First-principles data

Q: What does DFT (r2SCAN) give for Fe2AgSbTe4 (Aem2) (biaxially strained by -1.2% in the (001) plane) (remark: doubtful: it relaxed to a cell whose proportions differ from the given one's by over 8%)?
A: The total magnetic moment per atom is 0.00 μB/atom.

Task: estimate the DFT (PBEsol) result for Sr2LuFeO6 (Fm-3m) (-2% biaxial strain in the (001) plane) (remark: not the ground state).
Answer: total magnetic moment per atom 0.30 μB/atom

Task: estimate the DFT (PBEsol) result for CuCoRuTi3 (I4/mmm) (biaxially strained by -1.5% in the (001) plane).
Answer: total magnetic moment per atom 0.07 μB/atom

Task: estimate the DFT-LDA result for HoAl2 (Fd-3m) (+3.6% uniaxial strain along [001]) (remark: not the ground state; doubtful: the cells may differ in a second way, such as a distortion that only some of them made, so their differences needn't come from the stated change).
Answer: total magnetic moment per atom 1.18 μB/atom
Experimentally, unstrained HoAl2 (Fd-3m) has a saturation moment per atom of 3.05 μB (single crystal, 2 K, magnetization).

Task: estimate the OFR2 result for Fe2CuInS4 (I-42m).
Answer: total magnetic moment per atom 0.00 μB/atom

Task: estimate the hybrid DFT (HSE06) result for Co6NiGe (P-6m2) (biaxially strained by +1.5% in the (0001) plane).
Answer: total magnetic moment per atom 1.53 μB/atom

Task: estimate the DFT (r2SCAN) result for Heusler GaCo2Fe.
Answer: total magnetic moment per atom 1.29 μB/atom
Measurements on it find a saturation moment per atom of 1.29 μB.

Task: estimate the DFT (PBEsol) result for CuNi4Nd (Cmmm) (biaxially strained by +1.5% in the (001) plane, cell otherwise fixed) (remark: doubtful: the run may have ended in a false, metastable or unconverged electronic or spin state).
Answer: total magnetic moment per atom 0.40 μB/atom